Computed values

Formula; Space group; Theory; Volume [Å³/atom]; measured
CaNi₄P₂; P4₂/mnm; r2SCAN+rVV10; 13; -
Ca₅V₄O₉; C2/m; PBEsol; 11; -
Cd2GaSi2As5; C2; r²SCAN; 24; -
KSbO₃; P3̄1m; r²SCAN; 17; KSbO3 (R-3): volume 15.11 Å³/atom (diffraction)
B₃AsS₆; R3; r²SCAN; 29; -
LuFe₂B₂; I4/mmm; r²SCAN; 11; -
CuB2PS2; I-4m2; r2SCANh; 13; -
Pr₂SiO₄(CN₂); P1̄; r²SCAN; 14; -
(PHI₃)(PO₂I₂); P1; r2SCAN+D4; 36; -
KNiSnO₄; C2; r²SCAN; 14; -
Nb₄CP₃; P6₃/mmc; r²SCAN; 15; -
AlNbN₂; P6₃mc; r²SCAN; 11; -
MoCoSi; Pnma; r²SCAN; 12; -
Ta₄B₇; P6̄m2; PBE; 10; -
AgV₃S₆; P31m; PBEsol; 19; -
Na₂Be₂AsP; Pmma; HSEsol; 18; -